Simulation summary

When CrO2 (R3m, #160) is calculated with MS0 (remark: doubtful: it includes the strain energy of another functional's geometry), the enthalpy of formation is -1.66 eV per atom. Experiment gives CrO2 (P42/mnm) a formation enthalpy of -599 kJ/mol, or -2.07 eV/atom (298 K, thermochemical tables).
When B2 FeCo (Pm-3m, #221) is calculated with LDA (remark: doubtful: it includes the strain energy of another functional's geometry), the enthalpy of formation is 0.03 eV per atom.
When La2Pd4Sb2AsP (P21/m) (2 + 2 superlattice) is calculated with r2SCAN+SOC (remark: doubtful: it includes the strain energy of another functional's geometry), the enthalpy of formation is -1.03 eV per atom.
We ran LDA on a 2D slab of AlGaSeS and found that its enthalpy of formation is -0.74 eV per atom.
We ran mBEEF on A15 Cr3Si and found that its enthalpy of formation is -0.08 eV per atom. Measurements on it find a formation enthalpy of -33.7 kcal/mol, or -0.365 eV/atom (cubic).
We ran r²SCAN on In4NiCuAg2 (P-6m2, #187) (superlattice with a 2 + 2 repeat) and found that its enthalpy of formation is 0.08 eV per atom.
We ran MACE-MPA-0 (machine-learned potential) on Ir2FeCr (Pmm2, #25) and found that its enthalpy of formation is -0.14 eV per atom.
We ran r2SCAN-L on W3Ge (Pm-3n, #223) (remark: doubtful: it includes the strain energy of another functional's geometry) and found that its enthalpy of formation is 0.22 eV per atom.
We ran LDA on CrHfCN (I-4m2) (1 + 1 superlattice) and found that its enthalpy of formation is -0.81 eV per atom.
When RuMnAs2P2 (P2, #3) (superlattice with a 2 + 2 repeat) is calculated with r²SCAN, the enthalpy of formation is -0.40 eV per atom.
When GaInAg2O4 (P2/m, #10) (superlattice with a 1 + 1 repeat) is calculated with mBEEF (remark: doubtful: it includes the strain energy of another functional's geometry), the enthalpy of formation is -1.31 eV per atom.
We ran PBEsol on NbSe (P-6m2, #187) and found that its enthalpy of formation is -0.67 eV per atom.